DFT results

Pt4Te7 [P3m1, No. 156] by r²SCAN+rVV10 → crystal density 9.37 g cm⁻³, formation energy ΔEcp relative to the most competing phases 122 meV atom⁻¹, atomisation energy per atom 4.12 eV/atom, density of states at the Fermi energy 0.40 per eV per atom
NiIrGa2 [Fm-3m, No. 225] by r²SCAN → average volume per atom 13 A^3/atom
Mg5Sn2Se3I8 [P-3m1, No. 164] by r²SCAN+rVV10 → crystal density 4.78 g cm⁻³, formation energy ΔEcp relative to the most competing phases 27 meV atom⁻¹, atomisation energy per atom 3.04 eV/atom
Zn2Ga2O5 [P6_3/mmc, No. 194] by r²SCAN → average volume per atom 11 A^3/atom
GaAl3O6 [P2_1/c, No. 14] by HSE06 → calculated Eg 5.8 eV; vs observed: GaAl3O6 (alloy, R-3c): band gap = 7.88 eV (film, XPS energy-loss onset)
Sn3XeO40H88Cl24 [P-1, No. 2] by r²SCAN+rVV10 → ΔHf -1.0 eV/atom
Lu5Co4Ge10 [P4/mbm, No. 127] by r²SCAN → net magnetic moment μ 0.0 μB/atom
Pb5Sn5Se9S [Cm, No. 8] by HSE06 → calculated Eg 1.1 eV
Ba3Mo2O9 [R-3c, No. 167] by r²SCAN+U → average volume per atom 15 A^3/atom
RaPd5 [P6/mmm] by GGA-PBEsol → Wulff-averaged surface energy 1.30 J/m², relative area of the most exposed facet family in the Wulff construction 30 %, flatness of the equilibrium crystal shape 1, elongation of the equilibrium crystal shape 1.13, ECS sphericity 0.98, formation energy ΔEf for a 5 nm crystallite -0.067 eV/atom
Ta36InSi17C18 [P-6m2, No. 187] by r²SCAN → bulk modulus B0 232 GPa
Hf16AgC12S8 [P2/m, No. 10] by r²SCAN → average volume per atom 15 A^3/atom
Mg16TcAs7N24 [Pm, No. 6] by r²SCANh → largest atom-resolved magnetic moment 0.89 Bohr magnetons, magnetisation μ0M 0.04 T
Lu16Zr15O52(BO3)F [Pm, No. 6] by r²SCAN → average volume per atom 16 A^3/atom
Cs3LiCuCl5 [Pnma, No. 62] by r²SCAN+rVV10 → modulus of rigidity (G) 6 GPa, elastic modulus (E) 16 GPa
Zr4CN3 [R-3m, No. 166] by r²SCAN → net magnetic moment μ 0.0 μB/atom
KMg2BiTe [Pnma, No. 62] by HSE06+D3 → calculated Eg 1.4 eV
Ba2NbAs3 [Pnma, No. 62], no spin by r²SCAN+rVV10 → crystal density 5.26 g cm⁻³, atomisation energy per atom 4.52 eV/atom
CoPO4 [Cmcm, No. 63] by HSE06 → calculated Eg 2.8 eV
TaNS [P2_13, No. 198] by r²SCAN+rVV10 → net magnetic moment μ 0.0 μB/atom
ScAl3C3 [P6_3/mmc, No. 194] by r²SCAN → net magnetic moment μ 0.0 μB/atom
Pd4Pt4Bi [I4/mmm, No. 139] by r²SCAN → crystal density 16.33 g cm⁻³, formation energy ΔEcp relative to the most competing phases 17 meV atom⁻¹, atomisation energy per atom 4.70 eV/atom, density of states at the Fermi energy 0.95 per eV per atom
HfNTe [P2/c], (010) surface by r²SCAN → workfunction 4.8 eV
AlAsO4 [C222_1, No. 20] by r²SCAN → net magnetic moment μ 0.0 μB/atom